Calculated properties

Task: estimate the CHGNet 0.3.0 (machine-learned potential) result for CdCoO₆Zn₄ in R3.
Answer: bulk modulus 106 GPa

Q: What does vdW-DF give for SrAs2O6 in P-31m?
A: The bulk modulus is 100 GPa.

Experiment gives ZrN (Fm-3m) a bulk modulus of 216 GPa (single crystal, from measured single-crystal elastic constants).
Task: estimate the PBE result for rock-salt ZrN in Fm-3m.
Answer: bulk modulus 251 GPa

Q: What does MACE-MPA-0 (machine-learned potential) give for CdTe₂Zn in I4̄2d?
A: The bulk modulus is 40 GPa.